* rhombohedral Pd-In compound PdIn (space group R-3m): revPBE calculated bandgap energy 0.0 eV [experiment: PdIn (B2, Pm-3m): band gap 0 eV (a metal, no gap)]
* tetragonal Zr4CBi4 (space group I4/mmm): HSEsol calculated bandgap energy 0.0 eV
* FeAuSi2 (space group Pmn21): GGA-PBE calculated bandgap energy 0.0 eV
* orthorhombic ytterbium silicide YbSi (space group Cmcm), +1.6% uniaxial strain along [100]: GGA-PBEsol (remark: 4f levels left out) calculated bandgap energy 0.0 eV
* cubic Al3BN4 (space group P-43m): GW (G₀W₀@PBEsol) calculated bandgap energy 4.7 eV
* cubic lead nickel tungsten oxide Pb2NiWO6 (space group Fm-3m), +1% uniaxial strain along [001]: HSE calculated bandgap energy 3.5 eV
* trigonal ZrSSe (space group P3m1): HSE03 calculated bandgap energy 0.6 eV [experiment: ZrSSe (alloy, P-3m1): band gap 1.32 eV (optical absorption)]
* quartz (SiO2) (space group P3221): GW (G₀W₀@PBE) calculated bandgap energy 8.7 eV [experiment: band gap 8.9 eV (α-quartz)]
* B3 AlAs, +1.5% biaxial strain in the (001) plane, other dimensions held: GGA-PBEsol calculated bandgap energy 1.3 eV [experiment: unstrained AlAs (F-43m): band gap 2.16 eV (approximate)]
* trigonal Mn-Fe compound MnFe5 (space group P-3m1), -0.75% biaxial strain in the (0001) plane: DFT-LDA calculated bandgap energy 0.0 eV
* monoclinic GeCSe4 (space group Cc), +1.12% shear strain between [100] and [010]: rSCAN calculated bandgap energy 1.4 eV
* tetragonal hafnium titanium oxide Hf3TiO8 (space group P-4m2), at 16 GPa: GW (G₀W₀@PBE) calculated bandgap energy 4.0 eV